Simulation summary

crystal & symmetry & case & method & remark & work function [eV] & measured \\
\hline
tetragonal MnFeAl$_2$Sn$_2$ & #115 & (001) surface plane, film 6.0 angstroms in thickness & GGA-PBEsol & - & 4.67 & - \\
Ge$_4$H & - & 2D slab, F substituted for the outermost H atoms & LDA & doubtful & 7.14 & - \\
monoclinic TaWS$_2$Se$_2$ & #8 & 2D slab, 1L & PBE+D3(BJ) & - & 5.55 & - \\
hexagonal ZrRu$_2$ & #194 & (10-10) surface plane, film 8.9 angstroms in thickness & GGA-PBE & - & 3.38 & - \\
hcp scandium & - & (10-10) surface plane, film 8.6 angstroms in thickness & GGA-PBE & - & 3.51 & Sc (P63/mmc): work function 3.5 eV \\
beta-tin Si & I41/amd & (001) surface, 12.4 Å film & GGA-PBEsol & - & 4.59 & Si (Fd-3m): work function 4.8 eV (single crystal, (001) face, clean 2x1 reconstructed surface, doping below 1e18 cm-3, photoemission yield spectroscopy) \\
Li$_3$LaBi$_2$ & - & (10-10) surface slab, ≈12 Å thick, Li → Ag substitution at the outermost Li sites & MS2 & doubtful & 4.44 & - \\
cubic rhenium ditelluride & #205 & (110) surface plane, film 4.6 angstroms in thickness & GGA-PBE & - & 4.37 & - \\
elemental silver & - & (0001) surface slab, ≈12 Å thick, Ag → Au substitution at the outermost Ag sites & GGA-PBEsol & doubtful & 5.07 & - \\
B2 ScCd & #221 & (110) surface plane, film 7.4 angstroms in thickness & GGA-PBE & - & 3.87 & - \\
RuNi & - & (101) film, about 8 Å thick ({111} on the underlying cubic axes), with Cu for the outermost Ni & PBE+SOC & - & 4.87 & - \\
orthorhombic CoNiGe$_2$ & #31 & (100) surface plane, film 6.8 angstroms in thickness & GGA-PBE & - & 4.53 & - \\